DFT results

* Sr2ZnMoO6 (strontium zinc molybdenum oxide) (I4/m): GGA-PBEsol (remark: without LO-TO splitting) top zone-centre optical mode 797 cm-1
* 2H delafossite GaCuO2: GGA-PBEsol atomic volume 11 Å^3/atom [experimental value: GaCuO2 (R-3m): volume 11.32 Å³/atom (diffraction)]
* LiAuRe2O8 (lithium gold rhenium oxide) (I-4): GGA-PBEsol calculated smallest direct gap 1.138 eV
* ordered In0.5Ga0.5As (P3m1): GGA-PBEsol atomic volume 25 Å^3/atom
* RbTi2PCl6 (P4/mmm): GGA-PBEsol spin polarization P close to the Fermi level 99.33 %
* La2Au4AgAl (R-3m), on the lattice of La2Au4AgPb: GGA-PBE electronic DOS in a window of about ±0.2 eV centered on the Fermi energy 0.571 states/eV per atom
* calcite-type SrCO3 (R-3c), +1.5% uniaxial strain along [1-100]: r2SCAN meta-GGA atomic volume 14 Å^3/atom [experimental value: unstrained SrCO3 (Pnma): volume 12.95 Å³/atom (diffraction)]
* HfCrSb2 (hafnium chromium antimonide) (P-3m1): GGA-PBE (remark: not the ground state) electronic DOS in a window of about ±0.2 eV centered on the Fermi energy 0.626 states/eV per atom, mean magnitude of the group velocity on the Fermi surface 3.460 10⁵ m/s, spin polarization P close to the Fermi level 27.19 %, highest spin magnetic moment among all atomic sites 2.701 μB
* ReAsBr (P-6m2), on the lattice of RePBr: rVV10 electronic DOS in a window of about ±0.2 eV centered on the Fermi energy 0.930 states/eV per atom, spin polarization P close to the Fermi level 12.19 %, highest spin magnetic moment among all atomic sites 0.415 μB
* Y3LuO6 (yttrium lutetium oxide) (R3), +3.6% biaxial strain in the (0001) plane: GGA-PBEsol hole effective mass (harmonic mean over directions) 1.187 m0
* Co2PBr (P-6m2), -1% biaxial strain in the (0001) plane: GGA-PBE atomic volume 14 Å^3/atom
* CuGaSiO4 (Cc), -0.5% biaxial strain in the (001) plane: r2SCAN+D4 (remark: doubtful) hole effective mass (harmonic mean over directions) 7.039 m0
* Ga4AlAs5 (I-4): WC hole effective mass (harmonic mean over directions) 0.091 m0
* rock-salt SrTe (Fm-3m), -3.6% biaxial strain in the (111) plane: CHGNet 0.3.0 (machine-learned potential) total energy per atom referenced to zero strain 7.112 meV per atom, average in-plane stress (σxx + σyy)/2 (tensile > 0) -0.966 GPa
* Na6ZnCd2 (C2/m): GGA-PBEsol atomic volume 28 Å^3/atom
* rock-salt PdH, +1.6% biaxial strain in the (001) plane: GGA-PBEsol electronic DOS in a window of about ±0.2 eV centered on the Fermi energy 0.236 states/eV per atom, mean magnitude of the group velocity on the Fermi surface 7.674 10⁵ m/s, total energy per atom referenced to zero strain 1.673 meV per atom, average in-plane stress (σxx + σyy)/2 (tensile > 0) 2.026 GPa